EuRhPdAl9 (P-6m2, no. 187); GGA-PBEsol; net moment 0.6 μB/atom
CoRhNiAl3 (P4mm); BLYP; net moment 0.1 μB/atom
Na2Co2C3O9 (Amm2, no. 38); PBE+U; net moment 0.0 μB/atom
BaMnF4 (Cmc21), spins ferromagnetic; r2SCAN meta-GGA; net moment 0.8 μB/atom
RbK5Mn2O7 (Pc, no. 7); r2SCAN meta-GGA; net moment 0.4 μB/atom
CoCuNi (P3m1, no. 156), on the lattice of CoPdNi; GGA-PBEsol; net moment 0.8 μB/atom
Ba2SnRuO6 (Fm-3m, no. 225); GGA-PBEsol; net moment 0.2 μB/atom
MnFe2CoNi8 (Pmm2, no. 25); GGA-PBE; net moment 1.3 μB/atom
NbCo (Pm-3m, no. 221); GGA-PBEsol; net moment 0.0 μB/atom
FeB (Pnma, no. 62); LDA (VWN); net moment 0.5 μB/atom; vs lab value: saturation moment per atom 0.56 μB (FeB type, bulk magnetic measurements)
Rb2LiV3F12 (R-3m); r2SCAN meta-GGA; net moment 0.3 μB/atom
CrFe3O6 (R3, no. 146); vdW-DF-cx; net moment 0.7 μB/atom
SrMn4CrO7 (Cmc21); PBE+U; net moment 0.2 μB/atom
NbMoCo6 (P-6m2); DFT-LDA; net moment 0.0 μB/atom
HgMnSe2 (R3m, no. 160); WC; net moment 1.2 μB/atom
TiVO4 (Cmmm, no. 65), -3% uniaxial strain along [010], other dimensions held; GGA-PBE; net moment 0.2 μB/atom
ordered MnPS1.5Se1.5 (R3, no. 146); GGA-PBE; net moment 0.0 μB/atom
CoAgNi (P3m1, no. 156), -0.75% uniaxial strain along [0001]; r2SCAN meta-GGA (remark: doubtful); net moment 0.0 μB/atom
CuCrO4, two-dimensional (2D) nanosheet; RPBE (remark: doubtful); net moment 0.1 μB/atom
MoVS4 (P-6m2, no. 187); r2SCAN meta-GGA; net moment 0.2 μB/atom
MoFeCo2P2 (P-62m, no. 189), +3% uniaxial strain along [0001]; GGA-PBE; net moment 0.4 μB/atom
CoNi3 (R-3m, no. 166), -1% uniaxial strain along [0001]; GGA-PBEsol; net moment 0.9 μB/atom; vs lab value: unstrained CoNi3 (alloy, Fm-3m): saturation moment per atom 0.9625 μB (magnetic induction)
GaVCGe (R3m, no. 160); GGA-PBEsol; net moment 0.1 μB/atom
Ni3Pd (Fm-3m, no. 225), at 7.5 GPa; r2SCAN meta-GGA; net moment 0.6 μB/atom; vs lab value: Ni0.75Pd0.25 (alloy, Fm-3m) at ambient pressure: saturation moment per atom 0.59 μB